Calculated properties

Calculations on W2AuAl5 intermetallic (No. 123) (biaxially strained by +1% in the (001) plane) with PET-MAD-S 1.6 (machine-learned potential) yield an average volume per atom of 15.5 Å³ per atom.
With LAK, we obtain for HfTaCSi (R3m) an average volume per atom of 15.0 Å³ per atom.
With PET-OMAD-S (machine-learned potential), we obtain for SiGe5 (No. 119) (under an applied pressure of 3 GPa) an average volume per atom of 21.4 Å³ per atom.
With PET-OMAD-S (machine-learned potential), we obtain for SnSi2O6 (No. 5) an average volume per atom of 14.2 Å³ per atom.
Calculations on InGa3TeSe3 (P3m1) with PET-OMAD-S+D3(BJ) (machine-learned potential) yield an average volume per atom of 25.3 Å³ per atom.
With PBE, we obtain for PrCr9Ge4 (praseodymium chromium germanide) (No. 140) an average volume per atom of 14.3 Å³ per atom.
With PBEsol, we obtain for wurtzite indium monoantimonide (biaxially strained by -1.5% in the (0001) plane) an average volume per atom of 33.9 Å³ per atom. Experiment gives unstrained InSb (F-43m) a volume of 34.12 Å³/atom (diffraction).
Calculations on TiMo3 intermetallic (No. 65) with SevenNet-l3i5 (machine-learned potential) yield an average volume per atom of 16.0 Å³ per atom.
With MACE-MPA-0 (machine-learned potential), we obtain for Na2Au (I4/mcm) an average volume per atom of 26.0 Å³ per atom. As measured, it has a volume of 25.31 Å³/atom (diffraction).
Calculations on Cd4P2Se (No. 187) with PBEsol yield an average volume per atom of 27.0 Å³ per atom.
Calculations on MgZn2O3 (Cmc21) (Cmc21 order with 56% unlike pairs) with PBE yield an average volume per atom of 12.3 Å³ per atom.
Calculations on InN (F-43m) (+3% biaxial strain in the (111) plane) with PBEsol yield an average volume per atom of 16.1 Å³ per atom. When unstrained InN (P63mc) is measured, the volume is 15.39 Å³/atom (diffraction).
Calculations on Mg2Al5 intermetallic (No. 139) (-1.2% strain applied along the [110] axis) with PET-OMAD-S (machine-learned potential) yield an average volume per atom of 17.5 Å³ per atom.
With LDA, we obtain for SnGeSe2 (R-3m) an average volume per atom of 24.1 Å³ per atom.
With r2SCAN, we obtain for Hf2VC3 (hafnium vanadium carbide) (No. 10) an average volume per atom of 11.3 Å³ per atom.
Calculations on GePb3C3Sn (No. 6) (biaxially strained by -2% in the (100) plane) with MACE-MPA-0 (machine-learned potential) yield an average volume per atom of 20.7 Å³ per atom.